Computed values

Formula  Symmetry  Case  Method  Remark  Result  expt.
SbB2O3F3  P-1  -  HSE  -  calculated direct gap Eg^dir 6.17 eV  -
CrHfO5  P4/n  -  r²SCAN+rVV10  -  calculated direct gap Eg^dir 1.15 eV  -
triclinic bismuth iridium selenide (Bi2IrSe5)  P-1  -  HSE06+D3  -  calculated direct gap Eg^dir 0.83 eV; ρ_calc 8.16 g/cm3  -
orthorhombic scandium hafnium oxide (Sc2Hf4O11)  Amm2  -  r²SCAN  -  calculated direct gap Eg^dir 3.83 eV  -
monoclinic barium zinc platinum telluride (BaZnPtTe3)  P2/m  -  r²SCAN  -  calculated direct gap Eg^dir 1.37 eV  -
BaIn2O4  P21/m  -  r²SCAN  -  calculated direct gap Eg^dir 2.84 eV  BaIn2O4 (monoclinic, P21/c): band gap = 2.8 eV (powder, diffuse reflectance)
CuInSn2SiN4  P21/c  -  r²SCAN+rVV10  -  calculated direct gap Eg^dir 0.70 eV  -
monoclinic Mn2HTeBr  C2  -  HSE  -  calculated direct gap Eg^dir 2.68 eV  -
alpha-BFO  -  -  r²SCAN+U+rVV10  -  calculated direct gap Eg^dir 2.66 eV  -
orthorhombic manganese hafnium selenide (Mn2HfSe4)  Cmmm  -  HSE  -  calculated direct gap Eg^dir 1.81 eV  -
monoclinic ordered Cs0.5Rb0.5Cu2F6  P2_1  -  HSE  -  calculated direct gap Eg^dir 1.25 eV  -
monoclinic CsTe3I  C2/m  -  r²SCAN  -  calculated direct gap Eg^dir 1.59 eV  -
rhombohedral scandium sesquisulfide  R-3m  no spin  r²SCAN+rVV10  -  calculated direct gap Eg^dir 2.55 eV  Sc2S3 (Fddd): band gap = 2.78 eV
orthorhombic strontium holmium oxide (SrHo2O4)  Pnma  -  HSE  4f levels left out  calculated direct gap Eg^dir 5.27 eV; bandgap calculated with spin–orbit coupling (SOC) 5.25 eV  -
cubic thallium niobium fluoride (TlNbF6)  Fm-3m  -  r²SCAN  -  calculated direct gap Eg^dir 4.61 eV  -
tetragonal potassium barium tin telluride (K2BaSnTe4)  I-42m  -  HSE  -  calculated direct gap Eg^dir 1.56 eV  -
triclinic ordered Sb2Se2.5S0.5  P-1  -  r²SCAN+rVV10  -  calculated direct gap Eg^dir 1.36 eV  -
triclinic MgAl2TeSe3  P1  -  HSE  -  calculated direct gap Eg^dir 3.25 eV  -
orthorhombic silicon monoselenide  F222  -  r²SCAN+rVV10  -  calculated direct gap Eg^dir 0.40 eV  -
tetragonal magnesium indium tin phosphide (MgIn2SnP4)  I-42m  -  HSE  -  calculated direct gap Eg^dir 1.81 eV  -
Mg2CoWO6  C2/m  -  r²SCAN+U  -  calculated direct gap Eg^dir 2.39 eV  -
BaCuTiTe3  Cmcm  -  r²SCAN  -  calculated direct gap Eg^dir 0.33 eV  -
monoclinic HgBrF2  P2_1/c  -  HSE  -  calculated direct gap Eg^dir 2.08 eV  -
hexagonal Er(OH)Se  P6_3mc  -  r²SCAN+rVV10  4f levels left out  calculated direct gap Eg^dir 3.23 eV  -